Calculated properties

Sr2ZnWO6 in C2/m, no spin / r2SCAN+U / V/N 12.5 A^3/atom; vs lab value: Sr2ZnWO6 (Fm-3m): volume = 12.59 Å³/atom (diffraction)
triclinic NdBO₃ in P1̄ / PBE0 / V/N 12.4 A^3/atom; vs lab value: volume = 12.10 Å³/atom (293 K, diffraction)
CsGdCdTe3 in Cmcm / DFT (PBE) / V/N 39.7 A^3/atom; vs lab value: volume = 37.29 Å³/atom (293 K, diffraction)
Sr7NiSn in I4/mmm / DFT (r2SCAN) / V/N 44.9 A^3/atom